First-principles data

* KNaCd2Br6 (R3): r²SCAN+rVV10 calculated bandgap 2.50 eV
* BaGdSi₄N₇ (P6₃mc): DFT-r2SCAN effective mass of holes in the a–b plane 6.2 m_e, hole effective mass along the c axis 0.81 m_e
* NdS₂ (P4/nmm): DFT-r2SCAN mean atomic volume 21.7 Å³/atom [measured: volume 21.65 Å³/atom (diffraction)]
* TlFeOsO₆ (P312): r²SCAN+U 400–700 nm absorption cross section per volume of a sphere in water in the small-particle limit 14 μm²/μm³, 700–1350 nm absorption cross section per volume of a sphere in water in the small-particle limit 6.4 μm²/μm³